DFT results

Crystal, Space group, System, experiment, Theory, Remark, Result
Rb₂HfBr₄I₂, C2/m, "+2.4% uniaxial strain along [010], other dimensions held", -, HISS, -, calculated Eg^dir 4.325 eV
SrMg2Sn2, I4/mmm, -, -, rev-vdW-DF2, -, electronic DOS in a window of about ±0.2 eV centered on the Fermi energy 0.349 states/eV per atom
MgPdZn, Amm2, -, -, r2SCAN, -, electron-phonon resistivity at 300 K 8.4 μΩ cm
CdCu₄, I4/m, -, -, SCAN+rVV10, -, electronic DOS in a window of about ±0.2 eV centered on the Fermi energy 0.277 states/eV per atom
CsBrI₂, R3̄m, -, -, HISS, -, calculated Eg^dir 2.906 eV
WCl6, R-3, -, volume = 25.50 Å³/atom (diffraction), LDA, -, mean atomic volume 22.3 Å3/atom
Sn4TiS4Se6, P3m1, +2.25% biaxial strain in the (0001) plane, -, LDA, -, ΔE vs. the undeformed cell 8.692 meV/atom; average in-plane stress (tensile positive) 2.588 GPa
TiVInC, P6̄m2, -, -, PET-OMAD-S (machine-learned potential), -, lowest ω_opt(Γ) (< 0 if imaginary) 65.86 cm^-1
MgY₄Se₇, Cm, "+3% uniaxial strain along [010], other dimensions held", -, r2SCAN, -, ΔE vs. the undeformed cell 8.785 meV/atom; uniaxial stress (tension positive) 3.604 GPa
BiInSb₂Te₆, R3m, -, -, r2SCAN+D3(BJ), -, E_f -0.23 eV/atom
Ca₄SnP, P4/mmm, -, -, HSE06, doubtful: it includes the strain energy of another functional's geometry, E_f -0.79 eV/atom
rutile GeO2, P42/mnm, -, -, HSE06, -, lowest ω_opt(Γ) (< 0 if imaginary) 173.0 cm^-1